Calculated properties

compound, symmetry, system, measured, theory, remark, result
Ti7Te, Fm-3m, at 3 GPa, -, SevenNet-0 (machine-learned potential), -, volume 17 Å³/atom
Ba2LiIn7, P-4m2, -, -, r2SCAN, -, density 6.110 g/cm³; mean distance to the nearest neighbour 3.068 Å; lattice constant a 4.882 Å; lattice constant c 12.37 Å; mean distance from the Li site to its 4 nearest neighbours 2.920 Å
ZrPt4Au4, I4/mmm, +1.5% shear strain between [100] and [001], -, PBEsol, -, density of states within about 0.2 eV of the Fermi level 0.279 states/eV per atom; energy relative to the unstrained cell 0.901 meV/atom; shear stress 1.155 GPa
Sr2ZrPtO6, I4/m, -, -, SevenNet-l3i5+D3(BJ) (machine-learned potential), -, formation energy -2.5 eV/atom
Cu2BaNb2O7, I4/mmm, -, -, TPSS, -, density of states within about 0.4 eV of the Fermi level 0.614 states/eV per atom
PuF3, P63/m, -, -, SevenNet-0 (machine-learned potential), -, elastic constant C44 28.38 GPa; Poisson's ratio (Hill average) 0.331; longitudinal speed of sound in a polycrystal 3.152 km/s; transverse speed of sound in a polycrystal 1.584 km/s; elastic Debye temperature 208.6 K
C16H28CuN2O2, C2/c, -1.5% biaxial strain in the (100) plane, -, HSE06+D3, doubtful, hole mass (harmonic mean over directions) 5.359 m_e
Ag3TiF7, R3m, -, -, HSE06, doubtful: it includes the strain energy of another functional's geometry, formation energy -2.2 eV/atom
PtSeTe, C2/m, -, -, r²SCAN+rVV10, -, elastic Debye temperature 209.5 K
TiCo, Pnma, -, -, r2SCAN, -, volume 13 Å³/atom
Co3Si, Fm-3m, -, -, PBEsol+DMFT, -, largest lasting moment of a d shell in the paramagnet 1.625 μB; largest instantaneous moment of a d shell 1.857 μB; mass enhancement of the quasiparticles 5.150
2H delafossite CuCrO2, -, spins parallel, CuCrO2 (P63/mmc): volume 10.92 Å³/atom (diffraction), AM05, -, volume 11 Å³/atom
WTiSi2C4, P3m1, P3m1 order with 30% unlike pairs, -, LDA, doubtful: it includes the strain energy of another functional's geometry, energy relative to the P3m1 order with 20% unlike pairs 32.00 meV/atom
C6H12O6Re2S2, P-1, at 2 GPa, "C6H12O6Re2S2 (P-1) at ambient pressure: volume 11.32 Å³/atom (173 K, diffraction)", rVV10, -, volume 10 Å³/atom
Co4Ga3Ge, R3, -, -, WC, -, calculated band gap 0.0 eV
Pb5Se4Te, I4/mmm, -, -, r2SCAN, -, mean electron effective mass 0.16 m_e
LaMnPtGe2, I-4m2, "-3% biaxial strain in the (001) plane, other dimensions held", -, HSE06, -, density of states within about 0.4 eV of the Fermi level 0.245 states/eV per atom; largest spin moment on one atom 4.079 μB
BaSrSe2O8, P-3m1, on the lattice of BaSrS2O8, -, PBEsol, -, bulk modulus 77 GPa
Co3Pd5, P4/mmm, -, -, MEAM (force field), -, elastic constant C44 125.1 GPa; Poisson's ratio (Hill average) 0.321; longitudinal speed of sound in a polycrystal 6.032 km/s; transverse speed of sound in a polycrystal 3.099 km/s; elastic Debye temperature 435.3 K
PTe, Cmcm, -, -, r²SCAN+rVV10, doubtful: two programs disagree under rev-vdW-DF2, formation energy 0.4 eV/atom
CdGa4P4S, R3m, -0.75% biaxial strain in the (10-10) plane, -, r2SCAN, -, volume 21 Å³/atom
ZnGaNO, Pca21, +3% uniaxial strain along [100], -, PBEsol, -, volume 12 Å³/atom
SnTe2, P63mc, -, -, LDA (VWN), -, density of states within about 0.2 eV of the Fermi level 0.522 states/eV per atom
Sc5HfN5, C2/m, -, -, PBEsol, -, density of states within about 0.4 eV of the Fermi level 0.280 states/eV per atom
AuBiCo6In4, P3m1, -, -, r2SCAN, -, density 9.876 g/cm³; mean distance to the nearest neighbour 2.577 Å; lattice constant a 4.302 Å; lattice constant c 12.79 Å; mean distance from the Bi site to its 14 nearest neighbours 3.436 Å
HfZr4Zn5, P4/mmm, "+1.6% uniaxial strain along [100], other dimensions held", -, HSEsol+SOC, -, density of states within about 0.2 eV of the Fermi level 0.194 states/eV per atom
Ag6BiPS6, R3, -, -, HSE06@PBE, -, calculated smallest direct gap 2.388 eV
VMnSe5, P21/m, on the lattice of NbMnSe5, -, PBEsol+DMFT, -, largest lasting moment of a d shell in the paramagnet 3.253 μB; largest instantaneous moment of a d shell 3.472 μB
Li2ZnSnS4, P-42c, -, -, r2SCAN, -, volume 21 Å³/atom
La4PtSe3, Cmmm, +1% uniaxial strain along [010], -, SCAN, -, density of states within about 0.2 eV of the Fermi level 0.662 states/eV per atom
Ba4SbTe2I, P2, -, -, PET-OMat-S (machine-learned potential), -, volume 45 Å³/atom
Sr4Al5Sn, Amm2, -, -, r2SCAN, -, density 3.253 g/cm³; mean distance to the nearest neighbour 2.954 Å; lattice constant a 4.527 Å; lattice constant b 4.822 Å; lattice constant c 28.25 Å; mean distance from the Sn site to its 3 nearest neighbours 2.693 Å